{"compound": "ruthenocene (C₁₀H₁₀Ru)", "method": "rVV10", "average electron effective mass [m₀]": 1.30}
{"compound": "CePt₂Zn₃", "space_group": "P6/mmm", "method": "MACE-MPA-0 (machine-learned potential)", "bulk modulus K [GPa]": 110}
{"compound": "Ag₅Mg₃", "space_group": "C2/m", "system": "in the Ag₅Ga₃ lattice", "method": "HSE03", "DOS near E_F (about ±0.2 eV) [states/eV per atom]": 0.241}
{"compound": "CaLaIn₄", "space_group": "F-43m", "method": "LDA", "V/N [A^3/atom]": 25.5}
{"compound": "AuVTe₂", "space_group": "R-3m", "system": "pressurized to 15 GPa", "method": "PBEsol+DMFT", "largest persistent d-electron local moment in the paramagnet [Bohr magnetons]": 0.359, "maximum instantaneous local moment of a d shell [Bohr magnetons]": 1.998, "quasiparticle mass enhancement": 1.372}
{"compound": "SnPb₂S₃", "space_group": "P-3m1", "method": "r2SCAN", "elastic stiffness constant C33 [GPa]": 86.10, "elastic stiffness constant C44 [GPa]": 48.02, "Poisson's ratio (Hill)": 0.262, "aggregate compressional wave velocity V_P [km/s]": 3.891, "isotropic aggregate V_S [km/s]": 2.211, "Debye temperature (elastic) [K]": 247.1}
{"compound": "tetragonal lead titanate", "space_group": "P4mm", "method": "r2SCAN+SOC", "V/N [A^3/atom]": 13.3, "observed": "volume = 12.62 Å³/atom (298 K, diffraction)"}
{"compound": "Zr₂N₂Te", "space_group": "P-3m1", "system": "[11-20] axis strained uniaxially by -0.75%", "method": "r2SCAN", "mean lateral strain ε_lat [%]": 0.229}
{"compound": "MgAg₂ZrSe₄", "space_group": "I-4", "system": "in the MgAg₂TiSe₄ lattice", "method": "PBEsol", "average electron effective mass [m₀]": 0.69}
{"compound": "LiRhSe₂", "space_group": "P-3m1", "system": "pressurized to 4 GPa", "method": "PBEsol", "G_H [GPa]": 43.68, "polycrystalline Young's modulus (Hill) [GPa]": 111.3, "elastic stiffness constant C11 [GPa]": 174.6, "elastic stiffness constant C12 [GPa]": 74.00, "elastic stiffness constant C13 [GPa]": 54.62}
{"compound": "SnSb₃", "space_group": "Pmm2", "method": "revTPSS", "remark": "doubtful: it relaxed to a cell whose proportions differ from the given one's by over 8%", "ΔH_f [eV per atom]": -0.01}
{"compound": "NaBeAs", "space_group": "P63/mmc", "method": "r2SCAN", "cell length a [Å]": 3.814, "cell length c [Å]": 8.888, "volumetric mass density [g/cm³]": 3.171, "average distance from each atom to its closest neighbor [Å]": 2.511, "minimum first-shell distance around As [Å]": 2.202, "largest As–ligand distance in the first coordination shell [Å]": 2.202, "observed": "a = 3.82, c = 8.948 Å (diffraction), density = 3.16 g/cm³ (Ni2In type, directly measured density)"}